Ti2CoS4 in C2/m, no. 12 by DFT (r2SCAN) -> volume 16.3 Å³ per atom
Al2Cu4Zr in I4/mmm, no. 139 by DFT (r2SCAN) -> volume 13.8 Å³ per atom
zinc-blende indium bismuthide by DFT-PBEsol -> volume 37.9 Å³ per atom [measured: InBi (P4/nmm): volume 29.88 Å³/atom (diffraction)]
Cu3Ni2Ca in Cmmm, no. 65 by DFT (r2SCAN) -> volume 14.1 Å³ per atom